DFT results

[HSE06+D3(BJ)] TaSn3Se8 (tantalum tin selenide) in P2/m, No. 10: formation enthalpy = -0.5 eV atom⁻¹
[RS-DDH] sodium gallate in I-42d, No. 122, -3% biaxial strain in the (100) plane: calculated direct band gap = 6.031 eV
[LDA] ordered AlAs0.2Sb0.8 in Cm, No. 8: CBM effective mass = 0.32 mₑ
[r2SCAN] YLu3Zr2P6 in Amm2, -1.5% biaxial strain in the (010) plane: lowest q = 0 optical phonon frequency ν_opt (minus sign if imaginary) = 82.37 cm^-1
[PBEsol] SnSi11 in Pmm2, on the lattice of GeSi11: calculated energy band gap = 0.0 eV
[optB88-vdW] Mg2Zn4S2Te3Se in C2 (remark: doubtful: it includes the strain energy of another functional's geometry): energy relative to the composition-weighted average of MgZn2SSe2 and MgZn2STe2 in their Imm2 forms = -2.004 meV/atom
[PBEsol] BeMgSe2 (beryllium magnesium selenide) in I-42d, No. 122: static k value = 8
[HSE06] CaMgTi4O8 in Amm2: shear modulus (VRH average) = 83.20 GPa, VRH Young's modulus = 219.3 GPa, Γ-point frequency of the computational cell's topmost phonon branch = 694.2 cm^-1, Poisson's ratio (Voigt–Reuss–Hill average) = 0.318, polycrystalline longitudinal sound velocity = 8.367 km s⁻¹, aggregate shear-wave velocity V_S = 4.323 km s⁻¹
[LDA] KInS3 (potassium indium sulfide) in Cmc2_1, No. 36: mean atomic volume = 23 Å³ per atom
[PBEsol] Rh2Ni3 intermetallic in Immm, No. 71, -1.5% biaxial strain in the (100) plane: D(E) averaged from about 0.2 eV below to about 0.2 eV above E_F = 1.847 states/eV per atom, maximum local spin moment = 0.000 μB, ΔE vs. the undeformed cell = 5.016 meV/atom, spin polarisation of the electronic states near the Fermi level = -4.12 %
[r2SCAN] Nb4Co3Ir intermetallic in I4/mmm, No. 139, -3% uniaxial strain along [110]: mean transverse normal strain = 1.369 %
[PET-OMAD-S (machine-learned potential)] magnesium silicide in P4/nmm, No. 129: formation enthalpy = -0.1 eV atom⁻¹; vs lab value: Mg2Si (Fm-3m): formation enthalpy -67 kJ/mol
[PET-MAD-S 1.6 (machine-learned potential)] CaSbO2Cl in P21/m, +2% biaxial strain in the (001) plane, other dimensions held: ΔE vs. the undeformed cell = 5.293 meV/atom, direction-averaged in-plane stress σ_ip (positive for tension) = 2.120 GPa
[WC] ordered Cd0.8Mg0.2S in R3m, No. 160: CBM effective mass = 0.15 mₑ
[PET-OMat-S (machine-learned potential)] lithium thiogallate in I-42d, No. 122: formation enthalpy = -1.0 eV atom⁻¹
[r2SCAN] magnesium tantalate in C2/m, No. 12: K_0 = 123 GPa; vs lab value: MgTa2O6 (P42/mnm): bulk modulus 205.8 GPa (powder, high-pressure synchrotron X-ray diffraction)
[PET-MAD-S 1.6 (machine-learned potential)] CsK3S2 in P-4m2: lowest q = 0 optical phonon frequency ν_opt (minus sign if imaginary) = 56.53 cm^-1, orientation-averaged phonon thermal conductivity at room temperature = 0.928 W/(m K), in-plane (⊥ c) lattice thermal conductivity at room temperature = 1.005 W/(m K), c-axis component of the lattice thermal conductivity tensor at room temperature = 0.775 W/(m K), Tr(κ_L)/3 at room temperature with zero isotopic mass variance = 0.929 W/(m K)
[PBEsol] MgIn2SeS3 in P1, No. 1, +3.6% uniaxial strain along [100], other dimensions held: static k value = 9
[PBEsol] KSnSe2S in P-1, No. 2: K_0 = 18 GPa
[HSE06] PbCd3Se2Te2 in Cm, No. 8: CBM effective mass = 0.25 mₑ
[PBEsol] Ag3Si (silver silicide) in Pmm2, No. 25: K_0 = 118 GPa
[AM05] PdCu4 intermetallic in I4/m, No. 87: calculated energy band gap = 0.0 eV
[PBEsol] Cd4SSeTe2 in Pmm2: formation enthalpy = -0.4 eV atom⁻¹
[PBEsol] BeZn3S4 (beryllium zinc sulfide) in P3m1, No. 156: CBM effective mass = 0.21 mₑ